Nb₆FeRh (space group Pm-3, no. 200) | DFT-r2SCAN | mass density: 8.82 g/cm3 | energy above the convex hull of competing phases: 21 meV per atom | cohesive energy per atom: 6.24 eV/atom | density of states at the Fermi level: 0.88 per eV per atom
KCdAs (space group P6₃/mmc, no. 194), neutral Cd vacancy (V_Cd) | DFT-r2SCAN | net magnetic moment of the vacancy supercell relative to the pristine supercell: 0.00 μ_B
Ag2MgSiTe4 (space group I-4) | DFT-HSE06 | computed direct band gap: 1.78 eV
Pd5Cd2Tl (space group I4/mmm), compare: mixture | RPBE against the same mixture relaxed again | energy above the competing-phase mixture (RPBE): 6 meV per atom
NdScGe (space group I4/mmm, no. 139) | DFT-r2SCAN | mass density: 5.84 g/cm3 | energy above the convex hull of competing phases: -47 meV per atom | density of states at the Fermi level: 0.49 per eV per atom
Mg₂Al₂Se₅ (space group P-3m1, no. 164) | QSGW | lowest direct quasiparticle bandgap at the QSGW level: 3.20 eV
Ba₈CuZn₇As₈F₈ (space group I-4m2, no. 119) | r2SCANh | net spin moment: 0.00 μ_B/atom
bismuth orthotantalate (BiTaO₄) (space group Pnna, no. 52), Sn substitutional on Ta (Sn_Ta) | the study of a defect (r2SCAN, against HSE06's band edges, with one trapped carrier's self-interaction removed) | E_form (mid-gap Fermi level, growth conditions favoring the defect): 0.24 eV
BiSnSe2F (space group P4/nmm) | r2SCAN+rVV10 | computed VBM–CBM gap: 0.93 eV
Tb₂PdAg (space group P4/mmm, no. 123) | DFT-r2SCAN (remark: 4f moments left out) | net spin moment: 0.00 μ_B/atom
PtSc₇B₂₄O₄₈ (space group P1, no. 1) | DFT-r2SCAN (remark: the magnetic order is undecided) | net spin moment: 0.01 μ_B/atom
CsCl-type nickel monoaluminide | DFT-r2SCAN | modulus of rigidity: 85 GPa | elastic modulus (E): 220 GPa; vs experiment: shear modulus 71.5 GPa (B2, 298 K), Young's modulus 206 GPa (B2)
Lu7Bi8MnO32 (space group C2), (100) surface | DFT-r2SCAN | surface energy σ: 1.00 J/m^2
BaPdTeO₆ (space group P312, no. 149) | DFT-HSE06 | computed direct band gap: 3.32 eV
Ag₈In₈NTe₁₅ (space group C2, no. 5) | DFT-r2SCAN | modulus of rigidity: 12 GPa | elastic modulus (E): 33 GPa
Ag2(ClO4)(SCN) (space group C2/c), interstitial Al | the study of a defect (r2SCAN, against HSE06's band edges) | E_form (mid-gap Fermi level, growth conditions favoring the defect): 7.79 eV | interstitial formation energy at mid-gap (elemental reference): 0.48 eV
Cr7C3 (space group Pnma) | DFT-PBEsol | net spin moment: 0.00 μ_B/atom
2H-tantalum(IV) selenide | r2SCAN+rVV10 | volume: 22.3 Å^3/atom; vs experiment: volume 21.58 Å³/atom (diffraction)
Gd₂ZrO₅ (space group Pnma, no. 62) | an estimate of Ce³⁺'s light (PBEsol ΔSCF and a learned potential's force constants, scaled to measurement) | predicted energy of the 5d–4f luminescence of Ce³⁺: 2.71 eV
FeZn2 (space group I4/mmm) | DFT-r2SCAN | net spin moment: 0.87 μ_B/atom
Bi16HfSn15O56 (space group R-3) | DFT-r2SCAN | mass density: 8.43 g/cm3 | energy above the convex hull of competing phases: 15 meV per atom | cohesive energy per atom: 4.53 eV/atom
Fe7Co24Sb (space group Pm-3m) | DFT-r2SCAN | K_0: 197 GPa
Ag2SeCl6 (space group R-3) | the RPA on parting layers (on PBEsol's orbitals, with r2SCAN+D4's spacing and relaxation) | RPA interlayer binding energy: 13.1 meV/Å²
ScGeTe₃ (space group P-31m, no. 162) | r2SCAN+rVV10 | K_0: 26 GPa
SrThO3 (space group Pnma) | DFT-HSE06 | computed VBM–CBM gap: 5.49 eV
Zn₁₆Si₁₆Sb₃₁O (space group C2, no. 5), (1 0 0) face | DFT-r2SCAN | surface energy σ: 0.59 J/m^2
CdGaSbTe (space group R3m, no. 160), (01-18) face | r2SCAN+rVV10 | semilocal EA: 4.68 eV | ionization energy (IE) calculated with a semilocal XC functional: 5.00 eV
K2PtAs2 (space group Cmcm) | DFT-r2SCAN | net spin moment: 0.00 μ_B/atom
Zr₃CoGe₂ (space group Pnma, no. 62) | DFT-r2SCAN | K_0: 132 GPa
Cs₂SrI₄ (space group I4/mmm, no. 139) | DFT-r2SCAN | mass density: 3.62 g/cm3 | energy above the convex hull of competing phases: 36 meV per atom | cohesive energy per atom: 3.02 eV/atom
AgInSiSe4 (space group I-4) | DFT-r2SCAN | net spin moment: 0.00 μ_B/atom
Li₃Rh₂Ga₃ (space group R3m, no. 160) | DFT-r2SCAN | volume: 13.4 Å^3/atom